We ran PBEsol on the (111) surface of cuprite Cu2O (9.8 Å thick film) and found that its E_vac − E_VBM is 4.85 eV. In the lab, the (111) surface of Cu2O (Pn-3m) shows an ionisation energy of 5.62 eV (cuprite, simple cubic, (111) face, 300 K, photoemission with 6 eV laser light).

We ran r²SCAN+rVV10 on a 2D sheet of ordered Bi2S1.5Se1.5 and found that its E_vac − E_VBM is 5.62 eV.

When the (110) surface of Pb3S2Se (I4/mmm) (9.0 Å thick film) is calculated with PBEsol, the E_vac − E_VBM is 4.42 eV.

We ran BLYP on the (110) surface of zircon-type LuVO4 (I41/amd) (7.5 Å film) and found that its E_vac − E_VBM is 7.17 eV.

When a 2D sheet of SnGeSSe3 (Pm) (1L) is calculated with SCAN (remark: doubtful), the E_vac − E_VBM is 6.01 eV.

We ran HSE06 on a 2D sheet of Zn2NCl (R3m) (1L) (remark: doubtful) and found that its E_vac − E_VBM is 4.72 eV.

We ran r2SCAN on a sheet of Bi6Sb2SeS11 (remark: doubtful: the k-points may have missed a band edge, or a crossing of bands) and found that its E_vac − E_VBM is 6.33 eV.

When the (11-20) surface of CdSnP2 (R3m) (8.3 Å film) is calculated with vdW-DF-C09, the E_vac − E_VBM is 5.05 eV.

When a 2D sheet of ordered GaSe0.5S0.5 (C2/m) (2L) is calculated with PBE+D3(BJ), the E_vac − E_VBM is 5.71 eV.

When the (010) surface of In3GaN4 (Cm) (8.6 Å film) is calculated with SCAN, the E_vac − E_VBM is 5.62 eV.

When the (11-20) surface of ferroelectric LiNbO3 (R3c) (7.7 Å thick film) is calculated with HSE06@PBE, the E_vac − E_VBM is 8.32 eV.

When the (10-10) surface of SnGe (P63mc) (11.2 Å film, hydrogen-capped) is calculated with PBEsol, the E_vac − E_VBM is 4.36 eV.

We ran PBEsol on the (11-20) surface of ordered Cd0.25Zn0.75O (P3m1) (4.9 Å thick film) and found that its E_vac − E_VBM is 5.95 eV.

When a 2D sheet of 1T-SnSe2 (2L) is calculated with PBE+D3(BJ), the E_vac − E_VBM is 5.93 eV.

When the (100) surface of MgZn2O3 (Cmc2_1) (14.6 Å thick film) is calculated with WC, the E_vac − E_VBM is 6.39 eV.

When the (100) surface of Sr2HfSnO6 (I4/m) (8.7 Å thick film) is calculated with r2SCAN, the E_vac − E_VBM is 6.23 eV.

We ran PBE on the (100) surface of CdBiS2Br (C2/m) (6.6 Å thick film) and found that its E_vac − E_VBM is 5.01 eV.

When the (110) surface of Cs2ScInF6 (Fm-3m) (10.0 Å thick film) is calculated with PBE, the E_vac − E_VBM is 5.28 eV.

We ran PBE+D3 on a sheet of InBr3 and found that its E_vac − E_VBM is 7.18 eV.

When a (101)-cut slab of Sc2BiO4Br (slab thickness of about 7 Å, indexed in the ordered cell, O atoms nearest the surface replaced with Se) is calculated with PBEsol, the E_vac − E_VBM is 6.27 eV.

We ran PBE+D3(BJ) on a 2D sheet of BiSb3Te6 (Cm) (3L) and found that its E_vac − E_VBM is 4.64 eV.

We ran HSE06 on a 2D sheet of ordered Hf0.5Zr0.5O2 and found that its E_vac − E_VBM is 8.96 eV.

We ran vdW-DF-C09 on a 2D sheet of Y2Se3 and found that its E_vac − E_VBM is 6.70 eV.

When the (11-20) surface of GeSnSSe (R3m) (4.0 Å thick film) is calculated with HSE06@PBE, the E_vac − E_VBM is 5.18 eV.